First-principles data

When a (11-20) slab of rhombohedral OsBaF6 (R-3, no. 148) (7.5 Å film) is calculated with r2SCAN+D3(BJ)-ATM, the electron affinity (EA) is 4.8 eV.

When a (11-20) slab of rhombohedral Ni2PtSi4 (R-3m, no. 166) (9.2 Å film) is calculated with HSE06, the theoretical bandgap energy is 0.0 eV.

When the (11-20) surface of SrZnSi (P63/mmc) (6.4 Å film) is calculated with r²SCAN, the workfunction is 3.6 eV.

When triclinic CrSr2BaF8 (P-1, no. 2) is calculated with PBEsol, the theoretical bandgap energy is 2.0 eV.

When orthorhombic Ag2CaGe2 (Fmmm, no. 69) is calculated with PET-OMat-S (machine-learned potential), the volume per atom is 21 Å^3/atom. Experiment gives Ag2CaGe2 (I4/mmm) a volume of 20.49 Å³/atom (diffraction).

When tetragonal Ir2HfY (P4/mmm, no. 123) is calculated with PBEsol, the density of states within about 0.4 eV of the Fermi energy is 0.638 states/eV per atom.

When a slab cut parallel to the (110) plane of AlCuNiTi (about 8 Å thick, with Pt for the outermost Al) is calculated with HSE06, the workfunction is 4.7 eV.

We ran PBEsol on V6WGe (Amm2) and found that its density of states within about 0.4 eV of the Fermi energy is 1.002 states/eV per atom.

We ran WC on a slab cut parallel to the (0001) plane of Sn4Cu2Au (about 9 Å thick (on the ordered crystal's own axes)) and found that its density of states within about 0.2 eV of the Fermi energy is 0.484 states/eV per atom.

We ran r²SCAN on a (001) slab of orthorhombic SnMgSr (Pnma, no. 62) (4.4 Å film) and found that its surface formation energy is 0.6 J/m2.

We ran PET-MAD-S 1.6 (machine-learned potential) on S substituting for As (next to 4 Ti) in Ba2Ti2Fe2As4O (Fmmm) (1 in 12) and found that its ΔE_sub is -1.2 eV.

We ran r²SCAN on Ba6ZrO8 (Fm-3m) and found that its volume per atom is 21 Å^3/atom.

We ran PBEsol on a (10-11) slab of rhombohedral Co5Te6 (R-3, no. 148) (5.4 Å film) and found that its surface formation energy is 0.6 J/m2.

We ran WC on a substitutional P impurity at the As site (P_{As}) in rhombohedral Cu3K2RbAs2 (R-3m, no. 166) (1 in 8) and found that its theoretical largest spacing between adjacent energy levels near the Fermi level is 1.293 eV and its theoretical energy of the lowest unoccupied state relative to the highest occupied state is 1.293 eV.

When the (11-20) surface of MnCo3 (P-6m2) (6.1 Å film) is calculated with PBEsol, the density of states within about 0.2 eV of the Fermi energy is 1.296 states/eV per atom and the spin polarisation near the Fermi level is -19.60 %.

When a neutral Ni monovacancy (V_{Ni}) in tetragonal Ni4Pd4Pt (I4/mmm, no. 139) (27-atom cell) is calculated with HSE06 (remark: doubtful: the run may have ended in a false, metastable or unconverged electronic or spin state), the density of states within about 0.4 eV of the Fermi energy is 0.359 states/eV per atom, the spin polarisation near the Fermi level is -42.88 %, the net spin magnetisation per cell is 16.3 Bohr magnetons and the largest on-site spin moment is 1.461 Bohr magnetons.

When Sr4MnRe3Si4 (I-42m) is calculated with HSE06 (remark: not the ground state), the volume per atom is 24 Å^3/atom.

When VWRu (P4/nmm) is calculated with PET-OMat-S (machine-learned potential) (remark: without LO-TO splitting), the highest phonon wavenumber at q = 0 (without LO–TO splitting) is 273 cm⁻¹.

We ran DSH on a substitutional H impurity at the O site (H_{O}) (site 2 of 3) in monoclinic CaSeO3 (P21/c, no. 14) (1 in 24) (remark: doubtful) and found that its theoretical largest spacing between adjacent energy levels near the Fermi level is 3.413 eV.

When a neutral B monovacancy (V_{B}) in monoclinic HZn2BO4 (P21, no. 4) (32-atom cell) is calculated with r²SCAN, the net spin magnetisation per cell is 1 Bohr magnetons and the largest on-site spin moment is 0.751 Bohr magnetons.

When a neutral In-on-K antisite defect (In_{K}) in monoclinic InNaK2As2 (C2/c, no. 15) (24-atom cell, from the pure elements) is calculated with LDA (remark: doubtful: it includes the strain energy of another functional's geometry), the formation energy E_f is 1.5 eV.

When a neutral P monovacancy (V_{P}) (site 1 of 2) in tetragonal Mg2NaRbP2 (P4mm, no. 99) (24-atom cell, from the pure elements) is calculated with r²SCAN, the formation energy E_f is 3.9 eV.

We ran r²SCAN on La2RhAl4Ge2 (I4/mmm) and found that its density of states within about 0.2 eV of the Fermi energy is 0.428 states/eV per atom.

We ran MS-PBEl on a (100) slab of orthorhombic MgCaGe (Pnma, no. 62) (18.5 Å film) (remark: doubtful: it includes the strain energy of another functional's geometry) and found that its surface formation energy is 0.8 J/m2.

We ran OFR2 on orthorhombic MoTi (Pmmn, no. 59) and found that its theoretical bandgap energy is 0.0 eV.

When orthorhombic Mn6B2Si (Immm, no. 71) is calculated with r²SCAN, the unit cell dimension a is 6.648 Å, the unit-cell edge length b is 6.758 Å and the unit-cell parameter c is 7.496 Å.

We ran PBEsol on orthorhombic ZnRu5NiHf (Amm2, no. 38) and found that its polycrystalline longitudinal elastic wave velocity vl is 5.317 km s⁻¹, its aggregate shear-wave velocity VS is 2.498 km s⁻¹ and its Debye temperature (elastic) is 348.7 K.

We ran PBEsol on a substitutional Ni impurity (Ni_{V}) in bcc V (1 in 32) and found that its density of states within about 0.4 eV of the Fermi energy is 1.507 states/eV per atom.

When a (100) slab of tetragonal Pt2BaAs2 (I4/mmm, no. 139) (6.7 Å film) is calculated with PBEsol, the theoretical bandgap energy is 0.0 eV.

We ran MACE-MPA-0 (machine-learned potential) on monoclinic GaZnAl2Ni3 (C2/m, no. 12) and found that its ΔHf is -0.4 eV atom⁻¹.

When a (001) slab of tetragonal CsO4Br (I41/amd, no. 141) (18.5 Å film) is calculated with MGGAC, the electron affinity (EA) is 2.9 eV.

When the (010) surface of CsBeBr3 (Cmc21) (7.1 Å film) is calculated with HSE06, the electron affinity (EA) is 1.3 eV.